{"formula": "ordered Sn0.5Ge0.5Se0.75Te0.25", "sg": "P4/mmm", "xc": "PET-OMAD-S (machine-learned potential)", "elastic modulus C44 [GPa]": 10.73, "VRH Poisson's ratio": 0.286, "longitudinal wave velocity of the polycrystalline aggregate [km/s]": 3.577, "polycrystalline shear wave velocity [km/s]": 1.958, "Debye temperature derived from elastic moduli [K]": 221.8}
{"formula": "Mg5STe4", "sg": "R3m", "xc": "SevenNet-l3i5 (machine-learned potential)", "elastic modulus C44 [GPa]": 11.43, "VRH Poisson's ratio": 0.324, "longitudinal wave velocity of the polycrystalline aggregate [km/s]": 3.844, "polycrystalline shear wave velocity [km/s]": 1.960, "Debye temperature derived from elastic moduli [K]": 205.9}
{"formula": "Cd3 S1 Se1 Te1", "sg": "P3m1", "xc": "GGA-PBE", "remark": "doubtful", "elastic modulus C44 [GPa]": 12.27, "VRH Poisson's ratio": 0.362, "longitudinal wave velocity of the polycrystalline aggregate [km/s]": 3.393, "polycrystalline shear wave velocity [km/s]": 1.579, "Debye temperature derived from elastic moduli [K]": 169.4}
{"formula": "Co1 Ru1", "sg": "P4/nmm", "xc": "PET-OMat-S (machine-learned potential)", "elastic modulus C44 [GPa]": 182.7, "VRH Poisson's ratio": 0.237, "longitudinal wave velocity of the polycrystalline aggregate [km/s]": 5.911, "polycrystalline shear wave velocity [km/s]": 3.470, "Debye temperature derived from elastic moduli [K]": 495.0}
{"formula": "titanium nitride", "sg": "Fm-3m", "case": "in the HfN lattice", "experimental value": "unstrained TiN (B1, Fm-3m): Debye temperature = 636 K (calorimetric, computed per mole of metal atoms, not per mole of all atoms, low-temperature specific heat); unstrained TiN (cubic, Fm-3m): Poisson's ratio = 0.19", "xc": "optB88-vdW", "elastic modulus C44 [GPa]": 134.5, "VRH Poisson's ratio": 0.155, "longitudinal wave velocity of the polycrystalline aggregate [km/s]": 7.527, "polycrystalline shear wave velocity [km/s]": 4.810, "Debye temperature derived from elastic moduli [K]": 696.8}
{"formula": "C3 Ge3 Pb1 Si5", "sg": "P3m1", "xc": "PET-OMat-S (machine-learned potential)", "elastic modulus C44 [GPa]": 50.64}
{"formula": "Co3PdMn3", "sg": "R3", "xc": "PET-OMat-S (machine-learned potential)", "elastic modulus C44 [GPa]": 74.47}
{"formula": "B1 hafnium nitride", "experimental value": "C44 = 150 GPa (rock salt), Poisson's ratio = 0.25 (cubic), Debye temperature = 421 K (B1, calorimetric, computed per mole of metal atoms only, low-temperature specific heat)", "xc": "BLYP", "elastic modulus C44 [GPa]": 108.8, "VRH Poisson's ratio": 0.264, "longitudinal wave velocity of the polycrystalline aggregate [km/s]": 5.734, "polycrystalline shear wave velocity [km/s]": 3.247, "Debye temperature derived from elastic moduli [K]": 468.3}
{"formula": "Al1 Ga2 O6 Sc1", "sg": "R-3", "xc": "MACE-MPA-0 (machine-learned potential)", "elastic modulus C44 [GPa]": 68.59, "VRH Poisson's ratio": 0.264, "longitudinal wave velocity of the polycrystalline aggregate [km/s]": 7.646, "polycrystalline shear wave velocity [km/s]": 4.330, "Debye temperature derived from elastic moduli [K]": 654.0}
{"formula": "Ga1 In2 Sb3", "sg": "P3m1", "xc": "PET-MAD-S 1.6 (machine-learned potential)", "elastic modulus C44 [GPa]": 21.00}
{"formula": "ordered LaGa0.5Al0.5O3", "sg": "P4/mmm", "xc": "PET-OMat-S (machine-learned potential)", "elastic modulus C44 [GPa]": 119.0, "VRH Poisson's ratio": 0.250, "longitudinal wave velocity of the polycrystalline aggregate [km/s]": 6.974, "polycrystalline shear wave velocity [km/s]": 4.026, "Debye temperature derived from elastic moduli [K]": 589.0}
{"formula": "wurtzite cadmium selenide", "experimental value": "C44 = 13.17 GPa (hexagonal, single crystal, constant electric field), Poisson's ratio = 0.37, longitudinal speed of sound = 3.68 km/s (polycrystal, 295 K, ultrasonic pulse-echo), transverse speed of sound = 1.54 km/s (single crystal, 300 K, piezoelectrically active shear mode), Debye temperature = 181 K", "xc": "PET-OMAD-S (machine-learned potential)", "elastic modulus C44 [GPa]": 12.45, "VRH Poisson's ratio": 0.373, "longitudinal wave velocity of the polycrystalline aggregate [km/s]": 3.528, "polycrystalline shear wave velocity [km/s]": 1.587, "Debye temperature derived from elastic moduli [K]": 175.1}